formula & space group & system & experiment & method & volume per atom [A^3/atom] \\
\hline
LuBi$_2$O$_4$Cl & P4/mmm, No. 123 & -1% (001) biaxial strain & unstrained LuBi2O4Cl (P4/mmm): volume 16.18 Å³/atom (diffraction) & PET-OMat-S+D3(BJ) (machine-learned potential) & 16.0 \\